First-principles data

When Y5Pu3Se8 [R-3m, no. 166] is calculated with DFT (r2SCAN), the formation enthalpy is -2.01 eV per atom.

When Er2Ni2Al [Immm, no. 71] is calculated with DFT (r2SCAN), the formation enthalpy is -0.58 eV per atom.

When Hf5Te4 [I4/m] is calculated with DFT (r2SCAN), the formation enthalpy is -0.72 eV per atom.

We ran DFT (r2SCAN) on LaSnBi [Cmcm, no. 63] and found that its formation enthalpy is -0.84 eV per atom.

When BiSc4Te3 [P-3m1, no. 164] is calculated with r2SCAN+rVV10, the formation enthalpy is -1.23 eV per atom.

When Cu13Ag7 [P1, no. 1] is calculated with DFT (r2SCAN), the formation enthalpy is 0.11 eV per atom.

We ran DFT (r2SCAN) on YSc3O6 [Ia-3, no. 206] and found that its formation enthalpy is -3.83 eV per atom.

We ran DFT (r2SCAN) on Hf4N3 [R3m, no. 160] and found that its formation enthalpy is -1.67 eV per atom.

When Be2Sn2AsP3 [C2, no. 5] is calculated with DFT (r2SCAN), the formation enthalpy is -0.28 eV per atom.

We ran DFT (r2SCAN) on Ti6N5 [C2/m, no. 12] and found that its formation enthalpy is -1.85 eV per atom.

When Zn2Sn2AsP3 [C2, no. 5] is calculated with DFT (r2SCAN), the formation enthalpy is -0.27 eV per atom.

When D03 triiron aluminide is calculated with DFT (r2SCAN), the formation enthalpy is -0.14 eV per atom. As measured, it has a formation enthalpy of -78 kJ/mol, or -0.202 eV/atom (assessed experimental data).

When Y3ZrN4 [Cmmm, no. 65] is calculated with DFT (r2SCAN), the formation enthalpy is -1.97 eV per atom.

When ZnAlSbTe [R3m, no. 160] is calculated with DFT (r2SCAN), the formation enthalpy is -0.28 eV per atom.

When ferroelectric strontium bismuth tantalum oxide is calculated with DFT (r2SCAN), the formation enthalpy is -2.60 eV per atom.

We ran DFT (r2SCAN) on Ca3Hg2 [P4/mbm] and found that its formation enthalpy is -0.51 eV per atom. In the lab, Ca3Hg2 (P4/mbm) shows a formation enthalpy of -239 kJ/mol (298 K, Knudsen effusion mass spectrometry).

When NiVTe2 [P-3m1] is calculated with DFT (r2SCAN), the formation enthalpy is -0.31 eV per atom.

We ran DFT (r2SCAN) on TiNiCu [I4mm, no. 107] and found that its formation enthalpy is -0.31 eV per atom.

We ran DFT (r2SCAN) on zinc orthosilicate phase IV and found that its formation enthalpy is -2.22 eV per atom. Experiment gives Zn2SiO4 (willemite, R-3) a formation enthalpy of -1636.5 kJ/mol (298 K).

We ran DFT (r2SCAN) on NdScSb [I4/mmm, no. 139] and found that its formation enthalpy is -1.02 eV per atom.

When niobium gallium carbide MAX phase is calculated with DFT (r2SCAN), the formation enthalpy is -0.60 eV per atom.

When orthorhombic MnNiGe is calculated with DFT (r2SCAN), the formation enthalpy is -0.32 eV per atom.

When La2ZnO4 [Cmce, no. 64] is calculated with DFT (r2SCAN), the formation enthalpy is -3.04 eV per atom.

We ran DFT (r2SCAN) on Ta4FeGa [P4/mcc] and found that its formation enthalpy is -0.16 eV per atom.